Benchmark for C3H8NO5P (P21/c)

Volume
- calculated, r²SCAN+rVV10: 8.72 Å³/atom
- experiment: 9.14 Å³/atom (293 K, diffraction)